monoclinic AlAs$_{2}$In$_{3}$Sb$_{2}$ in #5; HSE; volume 30 Å³ per atom
tetragonal HI$_{2}$Rb in #140; MACE-MPA-0 (machine-learned potential); lowest optical phonon at the zone centre (negative if imaginary) 22.67 cm⁻¹
tetragonal SbScSe in #139; SOGGA11; volume 23 Å³ per atom
tetragonal AgY$_{2}$ in #140; PET-OMat-S (machine-learned potential); formation energy -0.2 eV per atom
rhombohedral BaCu in #166; GGA-PBEsol; formation energy 0.0 eV per atom
tetragonal KNbO$_{3}$, under uniaxial strain of -1% in the [001] direction; HLE16; mean electronic relative permittivity 5.641; long-wavelength refractive index (mean over directions) 2.375; birefringence (extraordinary less ordinary index) -0.322 [experiment: unstrained KNbO3 (Amm2): electronic permittivity 4.69, refractive index 2.3, size of the birefringence 0.1478 (single crystal)]
Ca2CuO3 in Immm; SCAN; computed band gap 0.0 eV [experiment: band gap 1.7 eV (electron spectroscopy)]
rhombohedral B$_{5}$InP$_{6}$ in #146; r²SCAN; computed smallest direct gap 1.866 eV
monoclinic Hf$_{3}$N$_{2}$Zn$_{2}$Zr in #8; HSE; formation energy -1.0 eV per atom
SiC in Cm, at 3 GPa; HSE; density of states within about 0.2 eV of the Fermi level 0.123 states/eV per atom
LaAgSi in I41md, -1.2% biaxial strain in the (001) plane; HSE; density of states within about 0.2 eV of the Fermi level 0.518 states/eV per atom; energy relative to the unstrained cell 3.294 meV/atom; mean in-plane stress, positive in tension -1.922 GPa
cadmoselite (CdSe), under uniaxial strain of -1.5% in the [11$\bar{2}$0] direction; HSE; computed band gap 1.5 eV [experiment: unstrained CdSe (hexagonal, P63mc): band gap 1.7 eV]
IrGaS in Pmn21; GGA-PBEsol; mean electron effective mass 0.54 electron masses
VIrCo in P63/mmc, +0.75% biaxial strain in the (0001) plane; MACE-MPA-0 (machine-learned potential); lowest optical phonon at the zone centre (negative if imaginary) 85.37 cm⁻¹
rhombohedral S$_{3}$Se$_{2}$Sn$_{2}$Zn$_{3}$ in #160, at p = 2 GPa; HSE; computed band gap 0.0 eV
orthorhombic AuPd in #51, using the AuAg cell parameters; r²SCAN; resistivity at 300 K 8 μΩ cm [experiment: unstrained AuPd (alloy, Fm-3m): resistivity 23.53 μΩ cm (293 K, recommended value from a critical evaluation of measurements)]
In5Al3Sb8 in R3m; GGA-PBEsol; formation energy -0.1 eV per atom
Ca2MgNAs in P4/mmm; WC (remark: without LO-TO splitting); highest zone-center phonon frequency 545 cm⁻¹
tetragonal NiRhZn$_{4}$ in #139; HSE12s; computed band gap 0.0 eV
W3VSi2C6 in P3m1; r²SCAN (remark: without LO-TO splitting); highest zone-center phonon frequency 771 cm⁻¹
trigonal Ge$_{2}$InTe$_{3}$ in #164; DFT-LDA (remark: without LO-TO splitting); highest zone-center phonon frequency 163 cm⁻¹
tetragonal As$_{4}$CdGe$_{2}$Mg in #82, at p = 3 GPa; SCAN; volume 24 Å³ per atom
triclinic Li$_{2}$S$_{2}$ScSe$_{2}$Tl in #1; r²SCAN; volume 25 Å³ per atom
cubic CuInPt$_{2}$ in #225; GGA-PBEsol; density of states within about 0.2 eV of the Fermi level 0.446 states/eV per atom; mean Fermi velocity 7.266 10⁵ m/s; Drude plasma energy (mean over directions) 7.005 eV; resistivity times mean free path, ρλ (mean over directions) 8.348 10⁻¹⁶ Ω m²; energy relative to the I4/mmm structure 82.30 meV/atom